Calculated properties

| compound | symmetry | system | method | result | expt. |
|---|---|---|---|---|---|
| CsGeI₃ | R3m, no. 160 | - | rev-vdW-DF2 | volume per atom 42.2 Å3/atom | volume = 42.79 Å³/atom (293 K, diffraction) |
| CuLaOSe | P4/nmm, no. 129 | based on the r2SCAN crystal structure | HSE06 | theoretical band gap 2.70 eV | band gap = 2.82 eV (tetragonal, direct) |
| Mn3Ta2O8 | I41/a | - | revTPSS | unit-cell parameter a 11.231 Å; c-axis length 9.792 Å | a = 11.213, c = 9.772 Å (100 K, diffraction) |
| α-Ge | - | - | HSE06 | ωTO(Γ) 303 1/cm; ωLO(q → 0) 303 1/cm | zone-centre TO phonon = 300 cm⁻¹ (diamond, k = 0), zone-centre LO phonon = 38 meV (n-type and p-type, same value, electron tunneling spectroscopy) |
| FePS₃ | C2/m, no. 12 | - | optB86b-vdW | spin magnetic moment μS on the iron atom 0.00 μB | ordered moment = 4.52 μB (monoclinic layered, single crystal, for Fe, 2 K, single-crystal neutron diffraction) |
| zinc blende GaN | - | - | HSE06 | theoretical direct gap Eg^dir 3.00 eV | band gap = 3.23 eV (cubic, 300 K) |
| calcite-type MgCO₃ | - | - | BEEF-vdW, Reuss's bound, as under hydrostatic pressure | bulk modulus B0 96 GPa | bulk modulus = 114 GPa (Voigt-Reuss-Hill average of ultrasonic constants) |
| 1T-VSe2 | P-3m1 | - | r2SCAN+rVV10 | magnetic moment 0.36 μB/atom | - |
| TaTlS₃ | Pnma, no. 62 | - | r2SCANh | volume per atom 23.8 Å3/atom | volume = 22.97 Å³/atom (diffraction) |
| oldhamite (CaS) | - | - | SCAN | unit-cell parameter a 5.683 Å | a = 5.69 Å (cubic) |
| Heusler AlZrPd₂ | Fm3̄m, no. 225 | - | revPBE+D3 | volume per atom 16.0 Å3/atom | - |
| TiCaSiO₅ | C2/c, no. 15 | - | revPBE | elastic stiffness coefficient c33 227 GPa; elastic stiffness coefficient c44 54.8 GPa; elastic stiffness coefficient c66 69.9 GPa | - |